H6IrKLi2 (space group P-3m1)
functional: SevenNet-0 (machine-learned potential)
K_0: 19 GPa

omega-phase Ti, +0.5% [0001] uniaxial strain
functional: optB88-vdW
remark: doubtful: the average over energy may be far from the value at the Fermi level itself, and can even change the other way
density of electronic states g(E) within roughly 0.2 eV on either side of the Fermi level: 1.072 states/eV per atom

Ca3MgO (space group Pm-3m)
functional: HSEsol+SOC
remark: without LO-TO splitting
highest optical phonon frequency at Γ: 266 cm⁻¹

CaGaNi2 (space group P6_3/mmc)
functional: PET-OMat-S (machine-learned potential)
elastic constant C44: 15.26 GPa
isotropic Poisson ratio (VRH): 0.294
isotropic aggregate V_P: 4.415 km s⁻¹
transverse acoustic velocity v_T in polycrystalline form: 2.385 km s⁻¹
θ_D from the mean sound velocity: 302.8 K

GaGeHf4Si2 (space group P-6m2)
functional: PBEsol
density of electronic states g(E) within roughly 0.2 eV on either side of the Fermi level: 0.395 states/eV per atom
Voigt–Reuss–Hill shear modulus: 47.48 GPa
E_VRH: 125.5 GPa
elastic constant C11: 141.3 GPa
elastic constant C12: 92.77 GPa
elastic constant C13: 103.3 GPa

Hf3Sn (space group Pm-3m)
functional: r2SCAN
calculated density: 12.67 g/cm^3
avg. NN distance r_NN: 3.118 angstrom
a-axis lattice constant: 4.410 angstrom
Hf-site bond length averaged over the 12 nearest neighbours: 3.118 angstrom

NbO7Y3 (space group Cmcm), (001) in-plane biaxial strain of +2.4%
functional: HSE06
calculated direct gap E_g,dir: 4.634 eV
directional harmonic mean hole mass ⟨1/m_h*⟩⁻¹: 1.825 m0
strain energy: 12.68 meV atom⁻¹
mean biaxial stress (tension positive): 6.263 GPa

GaAlNSb (space group Pmc21)
functional: PBEsol
density of electronic states g(E) within roughly 0.4 eV on either side of the Fermi level: 0.231 states/eV per atom

Al3NbRu4 (space group I4_1/amd)
functional: PET-MAD-S 1.6 (machine-learned potential)
volume: 13.9 Å³/atom

MgCu7S5Se3 (space group P3m1), +1.5% biaxial strain in the (0001) plane
functional: HSE06
density of electronic states g(E) within roughly 0.4 eV on either side of the Fermi level: 0.617 states/eV per atom

AuInS2 (space group P42/m)
functional: MGGAC
calculated electronic band gap: 3.40 eV

TlPrCdSe3 (space group Cmcm)
functional: PBEsol
density of electronic states g(E) within roughly 0.4 eV on either side of the Fermi level: 0.937 states/eV per atom
spin polarization near the Fermi level: 99.97 %
max. atomic spin moment m_s: 2.028 μB

Hf3N6VZr2 (space group P3m1)
functional: HLE17
calculated electronic band gap: 0.00 eV

ordered Al1.5Ga0.5Se3 (space group Cm), (001) in-plane biaxial strain of +3%
functional: PBEsol
calculated direct gap E_g,dir: 2.012 eV

ordered Sn0.75Ge0.25O2 (space group Pmmm), +1% equibiaxial strain in (010), other strain components zero
functional: LDA
electron effective mass m*: 0.14 m0

C22H18N2O2S4 (space group P21/c), at 2 GPa
functional: PET-OMAD-S+D3(BJ) (machine-learned potential)
remark: doubtful: it relaxed to a cell whose proportions differ from the given one's by over 8%
volume: 9.2 Å³/atom
measured: C22H18N2O2S4 (P21/c) at ambient pressure: volume = 11.51 Å³/atom (298 K, diffraction)

Se6TeV2 (space group P-31m)
functional: LDA
magnetization M: 0.24 μB per atom

Ca2H3Br (space group P-3m1), +1.6% uniaxial strain along [0001]
functional: HSE06
calculated electronic band gap: 2.49 eV

CdI2-type Se2Sn
functional: rVV10
formation energy from the elements: -0.30 eV per atom
measured: formation enthalpy = -124.7 kJ/mol, or -0.4308 eV/atom (298 K)

SZn (space group P4_2/mnm)
functional: PBEsol
volume: 20.2 Å³/atom
measured: SZn (P63mc): volume = 19.81 Å³/atom (diffraction)

AgCu6Ge (space group P-6m2)
functional: HSE06
density of electronic states g(E) within roughly 0.2 eV on either side of the Fermi level: 0.213 states/eV per atom

Co2NiCu (space group P21/m), -3% uniaxial strain along [100]
functional: HSE06
calculated electronic band gap: 0.00 eV

Ag2CuFeO8P2 (space group P-4), -1.5% [001] uniaxial strain
functional: r2SCAN
magnetization M: 0.36 μB per atom

Fe3Ni5 (space group Cmmm)
functional: PBEsol+DMFT
largest persistent d-electron local moment in the paramagnet: 2.320 μB
largest instantaneous d-shell magnetic moment: 2.622 μB

AuGaS2 (space group I-42d)
functional: TASK
electron effective mass m*: 0.14 m0

Cs2CoSeSF (space group Cm), +1% uniaxial strain along [11-20]
functional: PBEsol
remark: doubtful: it relaxed to a cell whose proportions differ from the given one's by over 8%
calculated electronic band gap: 0.74 eV

In2LuMgPd4 (space group R-3m), -0.75% [0001] uniaxial strain
functional: AM05
density of electronic states g(E) within roughly 0.2 eV on either side of the Fermi level: 0.363 states/eV per atom

COS (space group R3m), at 1 GPa
functional: QSGW
calculated electronic band gap: 9.00 eV

Br4C6S4 (space group P2_1/c)
functional: DD-r2SCANH
calculated electronic band gap: 3.10 eV

C6H6O7 (space group P212121), at 1 GPa
functional: r2SCAN+D3(BJ)
remark: doubtful
directional harmonic mean hole mass ⟨1/m_h*⟩⁻¹: 7.657 m0

Ga2Zr3 (space group P4/mbm)
functional: r2SCAN
volume: 19.9 Å³/atom
measured: volume = 19.94 Å³/atom (diffraction)

As2GePb (space group Fdd2)
functional: PET-OMat-S (machine-learned potential)
remark: doubtful: it relaxed to a cell whose proportions differ from the given one's by over 8%
formation energy from the elements: 0.02 eV per atom